First-principles data

TiPd₂Ag₄ (space group #12), external pressure of 10 GPa by PET-OMat-S (machine-learned potential) => V/N 16 Å³/atom
CaPAsO₆ (space group #149) by HSE06 => calculated energy band gap 6.5 eV
Pb₂Cd₂HgSe₅ (space group #8) by PBEsol => hole conductivity effective mass (directional harmonic mean) 0.348 m_0
Li₂AuSb (space group #216), uniaxially strained by +1.5% along [110] by PBEsol => V/N 17 Å³/atom; vs measured: unstrained Li2AuSb (F-43m): volume = 16.71 Å³/atom (diffraction)